CdCl2 (R-3m) | r²SCAN+D3(BJ) | atomic volume: 24.7 Å^3/atom [experiment: volume = 24.94 Å³/atom (diffraction)]
Zr2MoGe2 (P4/mbm) | HSE06 | atomic volume: 17.7 Å^3/atom
Ag3Sc2AlO6 (C2/m) | PBEsol | atomic volume: 12.6 Å^3/atom
Cs4KH5 (R-3m) | HSE06 | atomic volume: 30.7 Å^3/atom
SrGeTeO6 (P312) | MACE-MPA-0 (machine-learned potential) | atomic volume: 14.1 Å^3/atom [experiment: volume = 13.34 Å³/atom (diffraction)]
beta-Y2Si2O7 | PBEsol | atomic volume: 13.0 Å^3/atom [experiment: volume = 12.91 Å³/atom (100 K, diffraction)]
In2AgAuAs4 (P-1) | MS-B86bl | atomic volume: 22.2 Å^3/atom
AuCuSnBi (P3m1) | r2SCAN | atomic volume: 22.2 Å^3/atom